{"formula": "FeC6N6H8O2", "sg": "C2/m", "xc": "MGGAC", "maximum spin magnetic moment on a single atom [Bohr magnetons]": 3.723}
{"formula": "defect chalcopyrite Ga2MnSe4", "xc": "PBEsol+SOC", "maximum spin magnetic moment on a single atom [Bohr magnetons]": 4.220, "maximum absolute site-resolved orbital moment m_orb [Bohr magnetons]": 0.015, "measured": "ordered moment 4.8 μB (for Mn, neutron powder diffraction at 4.2 and 3 K)"}
{"formula": "Cu3CaO4", "sg": "Cmmm", "xc": "r2SCAN meta-GGA", "maximum spin magnetic moment on a single atom [Bohr magnetons]": 0.573}
{"formula": "Co2CuSrF8", "sg": "Cmmm", "case": "(100) face, 10.2 Å film", "xc": "r2SCAN+rVV10", "maximum spin magnetic moment on a single atom [Bohr magnetons]": 2.729}